Compound, Symmetry, System, Method, Remark, Result, measured
CF4 (carbon tetrafluoride), C2/c, at a pressure of 2 GPa, r²SCAN+D3(BJ), -, lattice parameter along the a axis 8.018 angstrom; b 3.978 angstrom; c-axis length 7.783 angstrom; mass per unit volume 2.692 g/cm³; average nearest-neighbor distance 1.322 angstrom; shortest F–X distance (X in the first shell) 1.322 angstrom, "CF4 (C2/c): a = 8.435, b = 4.32, c = 8.48 Å (diffraction, on the paper's own axes)"
FeRe3Hf2, R-3m, lattice parameters set to Hf2Mn3Fe values, DFT (r2SCAN), -, average nearest-neighbor distance 2.605 angstrom; average distance from the Re site to its 6 nearest neighbors 2.482 angstrom, -
VWMo2Se5Te3, Pm, -, PBEsol+DMFT, -, calculated energy gap 0.00 eV, -
CrIrAl2O8, Cmmm, -, DFT (r2SCAN), -, formation energy from the elements -2.13 eV/atom, -
VB2F8, C2/m, -, DFT-LDA, -, net magnetic moment μ 0.27 μ_B/atom, -
TiMo4STe9, Cm, -, GAM, doubtful: it includes the strain energy of another functional's geometry, formation energy from the elements -0.03 eV/atom, -
ordered Zr0.2Ti0.8Se2, P-3m1, -, HSE06+D3(BJ), -, density of electronic states g(E) within roughly 0.4 eV on either side of the Fermi level 0.162 states/eV per atom, -
SnCoLa5, P4/mmm, (001)-plane biaxial strain: -1.2%, hybrid DFT (HSE06), -, calculated energy gap 0.00 eV, -
Mn2WGe, P4/mmm, (001)-plane biaxial strain: +0.75%, DFT (PBEsol), -, volume per atom 12.5 A^3/atom, -
PSb2Te4, R-3m, -, r²SCAN+rVV10, -, density of electronic states g(E) within roughly 0.2 eV on either side of the Fermi level 0.526 states/eV per atom; elastic stiffness c11 40.17 GPa; elastic stiffness c12 62.63 GPa; elastic stiffness c13 23.90 GPa; elastic stiffness c33 36.81 GPa; elastic stiffness c44 -1.26 GPa, -
Nb2TaBa4LiO12, I4/mmm, lattice parameters set to LiSr4TaNb2O12 values, GW (G₀W₀@r²SCAN), -, calculated smallest valence-to-conduction band gap at the same k-point 4.244 eV, -
PdZr3, Pm-3n, -, SevenNet-0 (machine-learned potential), -, lowest optical-branch frequency at the BZ center (negative for an imaginary mode) 36.82 cm⁻¹, -
NiRh2Mo3, P-6m2, -, PET-OMat-S (machine-learned potential), without LO-TO splitting, ω_max(Γ) 238 cm⁻¹, -
Al3Co2, P-3m1, -, r²SCAN+rVV10, -, calculated energy gap 0.00 eV, -
BiCo2MgO6, R3, (0001)-plane biaxial strain: -3%, DFT (PBEsol), -, calculated energy gap 0.00 eV, -
Mn4YBaP4, P4/mmm, at a pressure of 1.5 GPa, PBEsol+SOC, -, density of electronic states g(E) within roughly 0.2 eV on either side of the Fermi level 0.753 states/eV per atom; highest spin moment of any atom 1.313 Bohr magnetons; largest single-atom μ_orb (magnitude) 0.013 Bohr magnetons, -
MgHg4Zn3S8, P3m1, -, PBEsol+D3(BJ), doubtful: it includes the strain energy of another functional's geometry, formation energy from the elements -0.71 eV/atom, -
SnHfZrTe6, P3m1, -, DFT (r2SCAN), doubtful: it includes the strain energy of another functional's geometry, formation energy from the elements -0.73 eV/atom, -
InCd3, Pm-3m, (001)-plane biaxial strain: +2.4%, DFT (r2SCAN), -, lowest optical-branch frequency at the BZ center (negative for an imaginary mode) 41.38 cm⁻¹, -
cubic Laves phase Cr2Ti, -, at a pressure of 4 GPa, r²SCAN+rVV10, -, density of electronic states g(E) within roughly 0.2 eV on either side of the Fermi level 0.492 states/eV per atom, -
CuSbF6 (copper(I) hexafluoroantimonate), R-3, -, vdW-DF-cx, -, density of electronic states g(E) within roughly 0.4 eV on either side of the Fermi level 0.386 states/eV per atom; highest spin moment of any atom 0.030 Bohr magnetons, -
SnMgSe2, C2/m, -, DFT (r2SCAN), -, mass per unit volume 5.174 g/cm³; average nearest-neighbor distance 2.822 angstrom; lattice parameter along the a axis 13.48 angstrom; b 4.066 angstrom; c-axis length 7.171 angstrom; conventional unit cell angle β 100.5 degrees, -
Y4NO3, Pm-3m, -, hybrid DFT (HSE06), -, Poisson's ratio (Hill) 0.237; longitudinal wave speed c_L in a polycrystal 7.037 km s⁻¹; isotropic aggregate V_S 4.131 km s⁻¹; Θ_D (elastic) 568.1 K, -
ZnCuPdSr, R3m, -, hybrid DFT (HSE06), -, calculated energy gap 0.00 eV, -